Computed values

1. B1 lanthanum monosulfide: PBE mean atomic volume 25.5 Å³ per atom [lab value: volume = 25.08 Å³/atom (diffraction)]
2. AgMg₆Sb in Amm2: PBEsol mean atomic volume 21.5 Å³ per atom